Comparing methods with experiment: lattice constant a

1T-TaSe2 (P-3m1): calculated: rVV10 3.53 Å; r²SCAN+D3(BJ) 3.483 Å; PBE+D3(BJ) 3.44 Å; rev-vdW-DF2 3.469 Å; r²SCAN+rVV10 3.486 Å | measured: 3.477 Å (1T); 3.477 Å (1T); 3.47 Å (3 K, neutron powder diffraction)
tetragonal FeTe (P4/nmm): calculated: PBE+D3(BJ) 3.603 Å; PBE+U 4.423 Å; PBE+D3 3.603 Å; DFT (PBEsol) 3.584 Å; DFT (LDA) 3.66 Å | measured: 3.82 Å (295 K, powder X-ray diffraction)
Be5Sc (P6/mmm): calculated: DFT (PBEsol) 4.495 Å; DFT (PBE) 4.522 Å; DFT (r2SCAN) 4.537 Å | measured: 4.55 Å (CaCu5 type)
CeAu2In (Fm-3m): calculated: DFT (PBEsol) 7 Å | measured: 7.09 Å (diffraction)
SrGaSiH (P3m1): calculated: DFT (PBE) 4.192 Å; DFT (PBEsol) 4.15 Å; hybrid DFT (HSE06) 4.172 Å; DFT (r2SCAN) 4.165 Å | measured: 4.188 Å (diffraction)
YbCuSb (P63mc): calculated: DFT (PBEsol) 4.456 Å | measured: 4.452 Å (GaGeLi type)
LuFe4Al8 (I4/mmm): calculated: DFT (r2SCAN) 8.658 Å; DFT (PBE) 8.653 Å; DFT (PBEsol) 8.566 Å | measured: 8.687 Å (CeMn4Al8 type); 8.726 Å (diffraction)
NdNi2P2 (I4/mmm): calculated: DFT (PBEsol) 3.86 Å | measured: 3.942 Å